Computed values

compound, symmetry, case, theory, remark, result, experiment
BaAuCd3, I4mm, -, DFT-PBEsol, -, bulk modulus B_0 51 GPa, -
AlB3Sb3As, Pm, -, DFT-PBEsol, -, ΔH_f 0.34 eV per atom, -
Al2TaNbO8, Imm2, -, DFT (r2SCAN), -, conduction-band effective mass 1.66 m_e, -
Be2PN3, Cmc21, +1.5% uniaxial strain along [001], MACE-MPA-0 (machine-learned potential), -, volume 8.0 Å³ per atom, -
InGa2P2Sb, Imm2, uniaxially strained by -1.5% along [010], PET-OMAD-S (machine-learned potential), -, volume 24.2 Å³ per atom, -
cubic aluminum nitride, F-43m, -, CHGNet 0.3.0 (machine-learned potential), -, volume 10.6 Å³ per atom, AlN (P63mc): volume 10.43 Å³/atom (diffraction)
CrRu5, Cmmm, -, PET-OMat-S (machine-learned potential), without LO-TO splitting, highest optical phonon frequency at Γ 229 cm⁻¹, -
Cs2H4AsP, Imm2, -, PET-OMat-S+D3(BJ) (machine-learned potential), -, bulk modulus B_0 13 GPa, -
VMo2CrO6, R3, at 6 GPa, DFT (r2SCAN), -, lattice parameter along the a axis 4.601 Å; cell parameter along the c axis 15.66 Å; density 6.783 g cm⁻³; mean NN distance 1.967 Å; shortest Cr–neighbor distance in the first coordination shell 1.954 Å; longest Cr–X distance (X = first-shell neighbor) 2.032 Å, -
BaAg2SnS4, I222, uniaxially strained by -3.6% along [010], DFT (r2SCAN), without LO-TO splitting, highest optical phonon frequency at Γ 353 cm⁻¹, -
Ta6VCr2Co3, Immm, -, DFT-PBEsol, -, DOS near E_F (about ±0.4 eV) 0.819 states/eV per atom; spin polarization around the Fermi energy 18.97 %; VRH shear modulus G 90.55 GPa; polycrystalline Young's modulus (Hill) 240.5 GPa; maximum phonon frequency at Γ (simulation cell) 286.9 cm⁻¹; highest spin moment of any atom 0.830 Bohr magnetons, -
Ca6S5Se, C2/m, -, LAK, -, theoretical minimum direct band gap 3.593 eV, -